Simulation summary

[DFT-PBEsol] Al₂AsInP₂ in Imm2, orthorhombic, constrained to the GaAl₂P₂As lattice (remark: doubtful): mean electronic relative permittivity = 9.412, long-wavelength refractive index (mean over directions) = 3.068
[DFT-PBEsol] orthorhombic-I HfO₂ in Pbca, orthorhombic (remark: without LO-TO splitting): highest zone-center phonon = 791 cm-1 [experiment: HfO2 (P21/c): highest zone-centre phonon = 773 cm⁻¹ (Raman scattering)]